Simulation summary

PET-MAD-S 1.6 (machine-learned potential) gives NaLiCl2 (P4/mmm) (-3% biaxial strain in the (001) plane) a V/N of 19 A^3/atom.
PET-OMat-S (machine-learned potential) gives HfZr3O8 (Pmm2) a V/N of 11 A^3/atom.
PET-MAD-S 1.6 (machine-learned potential) predicts that Ta2Al3C4 (P63/mmc) has a V/N of 11 A^3/atom.
In the lab, Co (Fm-3m) shows a volume of 11.13 Å³/atom (diffraction). BLYP predicts that Co (Im-3m) has a V/N of 12 A^3/atom.
Experimentally, unstrained ScCuO2 (P63/mmc) has a volume of 12.79 Å³/atom (300 K, diffraction). DFT (PBE) predicts that hexagonal delafossite ScCuO2 (-1.6% biaxial strain in the (0001) plane) has a V/N of 13 A^3/atom.
PET-OMat-S (machine-learned potential) predicts that double perovskite Ba2ScNbO6 has a V/N of 14 A^3/atom.
Measurements on CoFe (Pm-3m) find a volume of 11.66 Å³/atom (diffraction). DFT (PBEsol) gives CoFe (P-3m1) (remark: doubtful) a V/N of 10 A^3/atom.
MACE-MPA-0 (machine-learned potential) gives CoAuCu2Sn4 (P2/m) (-1% biaxial strain in the (001) plane) a V/N of 20 A^3/atom.
DFT (PBE) gives FeNi5O6 (C2/m) (remark: not the ground state) a V/N of 10 A^3/atom.
DFT-LDA predicts that WVSiN (Pmm2) (remark: doubtful) has a V/N of 12 A^3/atom.
Experimentally, VO (Fm-3m) has a volume of 8.74 Å³/atom (diffraction). DFT-LDA gives vanadium monoxide (I-4m2) a V/N of 10 A^3/atom.
revPBE predicts that Ga2NAs (P-4m2) has a V/N of 18 A^3/atom.